* Ca₂ZnO₃ [Immm]: SevenNet-l3i5 (machine-learned potential) cell volume per atom 13.2 Å3/atom
* ordered CsNa₁.₅Li₀.₅Sb₀.₅As₀.₅ [Pm]: r²SCAN cell volume per atom 34.9 Å3/atom
* AlPbO₃ [P3̄1m], +0.5% [112̄0] uniaxial strain: PET-OMat-S (machine-learned potential) cell volume per atom 15.7 Å3/atom
* Mg₃Pt₂In [P4/mmm]: SG4 cell volume per atom 17.5 Å3/atom
* TaW [Cmme]: OFR2 cell volume per atom 16.6 Å3/atom
* HgMg4Se4Te [Imm2]: vdW-DF3-opt2 cell volume per atom 28.4 Å3/atom
* CaSiGeO₅ [C2/c]: r2SCAN+rVV10 cell volume per atom 10.7 Å3/atom
* double perovskite NaLa₂TaO₆, -2.4% (010) biaxial strain: GGA-PBEsol cell volume per atom 13.3 Å3/atom
* LaIr₂B₂N [I4/mmm], +0.8% [001] uniaxial strain: optB88-vdW cell volume per atom 13.1 Å3/atom
* ordered Cd₀.₅Zn₀.₅Se₀.₅Te₀.₅ [P3m1], -4.5% (0001) biaxial strain: r²SCAN cell volume per atom 27.0 Å3/atom
* BaRaSe2 [P4/mmm], 1 + 1 superlattice: PET-MAD-S 1.6+D3(BJ) (machine-learned potential) cell volume per atom 37.5 Å3/atom
* SrIn₂S₂Se₂ [Cccm]: r²SCAN cell volume per atom 28.0 Å3/atom
* Mo₅RuRhAl [Pmm2]: PET-OMat-S (machine-learned potential) cell volume per atom 15.1 Å3/atom
* SnSb2Te4 [R-3m], -2.4% biaxial strain in the (0001) plane: rVV10 cell volume per atom 33.3 Å3/atom; vs measured: unstrained SnSb2Te4 (R-3m): volume 31.94 Å³/atom (diffraction)
* HgGa2S2Se2 [C2], at 1 GPa: GGA-PBEsol cell volume per atom 23.2 Å3/atom
* wurtzite CdSe [P63mc]: PET-OMat-S (machine-learned potential) cell volume per atom 29.9 Å3/atom; vs measured: volume 28.05 Å³/atom (diffraction)